First-principles data

InB5P3As3 in Cm by DFT (PBEsol) → volume 14.4 Å³/atom
Tl2CaAs2 in P6_3/mmc by optPBE-vdW → volume 30.0 Å³/atom
Ag3Pt4 in I4/mmm by r2SCAN meta-GGA → volume 16.0 Å³/atom
Co3Ta in R-3m by DFT (PBEsol) → volume 11.5 Å³/atom [measured: volume = 12.21 Å³/atom (diffraction)]
W2Mo3N5 in P-6m2 by PET-OMat-S (machine-learned potential) → volume 10.3 Å³/atom
GeSnSTe in P2/m by r2SCAN meta-GGA → volume 25.7 Å³/atom
Li2AgAsI6 in R-3 by OFR2 → volume 30.6 Å³/atom
CuSc3O in Cmcm, at 3 GPa by r2SCAN meta-GGA → volume 15.7 Å³/atom
Ag4AuPdLa2 in P1 by DFT (PBEsol) → volume 20.6 Å³/atom
C14H20AuF12N2O2 in P2/c by rVV10 → volume 9.5 Å³/atom
IrCoLa in Imma, at 20 GPa by HSE06 hybrid DFT → volume 15.5 Å³/atom
SnHf3Cd4O12 in P-1, -3% uniaxial strain along [001] by DFT (PBEsol) → volume 12.1 Å³/atom
CoVO4 in Cmmm by DFT (PBEsol) → volume 9.0 Å³/atom
AlGa5Ag4 in P4/mmm by DFT (PBEsol) → volume 16.6 Å³/atom
CCl3F3Si in C2/m by BEEF-vdW → volume 22.1 Å³/atom [measured: volume = 21.24 Å³/atom (diffraction)]
MoCl3 in Pm-3m by BEEF-vdW → volume 28.1 Å³/atom [measured: MoCl3 (C2/c): volume = 22.32 Å³/atom (diffraction)]
IrBaK2O4 in I-4m2, -1% biaxial strain in the (001) plane by r2SCAN meta-GGA → volume 17.4 Å³/atom
MoNbN2 in R-3m, at 12 GPa by DFT (PBEsol) → volume 9.9 Å³/atom
double perovskite strontium yttrium tantalate, at 4 GPa by PET-OMat-S (machine-learned potential) → volume 14.0 Å³/atom [measured: Sr2YTaO6 (P21/c) at ambient pressure: volume = 14.04 Å³/atom (293 K, diffraction)]
Al3Ni2 in I4/mmm, +2.4% uniaxial strain along [100] by r2SCAN meta-GGA → volume 12.5 Å³/atom
Pd4ZrTi2Ge2Si2 in Immm by PET-OMat-S (machine-learned potential) → volume 15.9 Å³/atom
Pb3Ti5 in P6_3/mcm, +2.4% uniaxial strain along [0001] by PET-OMat-S (machine-learned potential) → volume 20.6 Å³/atom
GaPt2Sc3 in Immm, +0.5% biaxial strain in the (010) plane by r2SCAN meta-GGA → volume 18.9 Å³/atom
Pd2CuSn in P4/mmm, at 6 GPa by SevenNet-l3i5 (machine-learned potential) → volume 15.2 Å³/atom
GaAl5In2Te4S4 in Cm by rVV10 → volume 27.9 Å³/atom
Sn2MoS2Se4 in C2/m by rev-vdW-DF2 → volume 23.4 Å³/atom
cubic perovskite lanthanum titanium trioxide, at 16 GPa by r2SCAN meta-GGA → volume 11.4 Å³/atom [measured: LaTiO3 (Pm-3m) at ambient pressure: volume = 12.05 Å³/atom (diffraction)]
fluorite-type SiO2 in Fm-3m by non-SCC DFTB (tight binding) → volume 7.5 Å³/atom [measured: SiO2 (P3221): volume = 12.58 Å³/atom (298 K, diffraction)]
Mg3Pt3Ga2 in Immm by r2SCAN meta-GGA → volume 15.5 Å³/atom
ZnCd2MgTe4 in P-42m by PET-MAD-S 1.6 (machine-learned potential) → volume 33.0 Å³/atom
trizinc diantimonide (Zn3Sb2) in C2/m, -1.2% biaxial strain in the (010) plane by DFT (PBEsol) → volume 24.0 Å³/atom
TiTa in P4/nmm by SevenNet-l3i5 (machine-learned potential) → volume 17.7 Å³/atom